{"compound": "Co1 P2 Ru1 Y1", "space_group": "F222, #22", "method": "HSE06", "atomic volume [A^3/atom]": 14.3}
{"compound": "Cd5Hg2S6Se", "space_group": "Imm2", "method": "Stillinger-Weber (force field)", "atomic volume [A^3/atom]": 25.3}
{"compound": "H1 Rb1 S1", "space_group": "P21/m, #11", "method": "vdW-DF3-opt1", "atomic volume [A^3/atom]": 24.7}
{"compound": "Ga2 O3", "space_group": "R3m, #160", "method": "TM", "remark": "doubtful: the cell isn't fully relaxed", "atomic volume [A^3/atom]": 10.4, "experiment": "Ga2 O3 (C2/m): volume = 10.44 Å³/atom (273 K, diffraction)"}
{"compound": "Au1 In2 Ni1", "space_group": "P4/mmm, #123", "system": "under 10 GPa pressure", "method": "r2SCAN+SOC", "atomic volume [A^3/atom]": 16.2}
{"compound": "Cu2ZnSnSeTe3", "space_group": "Cm", "system": "+3% biaxial strain in the (001) plane", "method": "HSE06", "atomic volume [A^3/atom]": 28.2}
{"compound": "Cd1 Hg5 Te6", "space_group": "P3m1, #156", "system": "uniaxially strained by -1.6% along [0001]", "method": "LDA", "atomic volume [A^3/atom]": 33.7}
{"compound": "Fe4 Mn1 Sc1", "space_group": "F-43m, #216", "method": "HSE12s", "atomic volume [A^3/atom]": 16.4}
{"compound": "Ge2 Hf1 O8 Zr1", "space_group": "I-4m2, #119", "system": "+3% biaxial strain parallel to (100)", "method": "PET-OMat-S (machine-learned potential)", "atomic volume [A^3/atom]": 12.5}
{"compound": "Ta2Rh2In", "space_group": "I4/mmm", "method": "GGA-PBEsol", "atomic volume [A^3/atom]": 16.6}
{"compound": "RuSn2", "space_group": "I4/mcm", "system": "-1% biaxial strain in the (110) plane", "method": "BEEF-vdW", "atomic volume [A^3/atom]": 20.1, "experiment": "unstrained RuSn2 (I4/mcm): volume = 19.37 Å³/atom (diffraction)"}
{"compound": "Al3 Bi1 In3 P5", "space_group": "P3m1, #156", "method": "LDA", "atomic volume [A^3/atom]": 23.8}